Ti2Si3C5 (space group R3m, no. 160), substitutional In impurity at the Ti site (site 2 of 2), dopant: In, 16.7% | revTPSS | calculated widest gap near the Fermi level 1.033 eV | calculated gap between filled and empty levels 0.000 eV
BiSb3Se2Te4 (space group P1) | PBE+D3 | calculated widest gap near the Fermi level 0.288 eV | calculated gap between filled and empty levels 0.288 eV
CaCl2-type GeO2, neutral O monovacancy, 24-atom supercell at -1% (100) epitaxial strain | HSE06@PBE | calculated widest gap near the Fermi level 2.356 eV | calculated gap between filled and empty levels 2.356 eV [expt.: undoped GeO2 (amorphous): optical gap = 5.6 eV (absorption edge, fused glass)]
antifluorite Be2C, substitutional N impurity at the C site, 1 out of 8 | PBEsol+D3(BJ) | calculated widest gap near the Fermi level 0.354 eV | calculated gap between filled and empty levels 0.000 eV
huntite-type YFe3B4O12 (space group R32) | PBE (remark: not the ground state; doubtful) | calculated widest gap near the Fermi level 0.511 eV | calculated gap between filled and empty levels 0.511 eV
rhombohedral ZnIn2S4 (space group R3m, no. 160) | HSE06 | calculated widest gap near the Fermi level 1.193 eV | calculated gap between filled and empty levels 1.193 eV [expt.: band gap = 2.99 eV (single crystal, 91 K, optical absorption)]
B3AlP4 (space group P-4m2) | HSE06 | calculated widest gap near the Fermi level 1.182 eV | calculated gap between filled and empty levels 1.182 eV
CoTiO3 (space group R-3), Hf substituting for Ti, 1 in 8 | HSE06 (remark: doubtful) | calculated widest gap near the Fermi level 3.400 eV [expt.: undoped CoTiO3 (R-3): band gap = 2.2 eV]
hexagonal CdSe | PBE+D3 | calculated widest gap near the Fermi level 0.658 eV | calculated gap between filled and empty levels 0.658 eV [expt.: band gap = 1.8 eV (hexagonal)]
GaBP2 (space group R3m), Si substituting for B, under +1% of biaxial strain in the (0001) plane ({111} on the underlying cubic axes), 14.3% Si | PBE (remark: doubtful: the k-points may have missed a band edge, or a crossing of bands) | calculated widest gap near the Fermi level 0.568 eV
In4GaP5 (space group Cm), neutral Ga-on-In antisite (site 3 of 4), 30-atom cell | PBE0@PBE | calculated widest gap near the Fermi level 1.714 eV | calculated gap between filled and empty levels 1.714 eV [expt.: undoped Ga0.2In0.8P (alloy, F-43m): band gap = 1.54 eV (single crystal, 300 K, direct, absorption)]
zircon-type ThSiO4, neutral O monovacancy, supercell size: 36 atoms | HSE06 | calculated widest gap near the Fermi level 4.041 eV | calculated gap between filled and empty levels 4.041 eV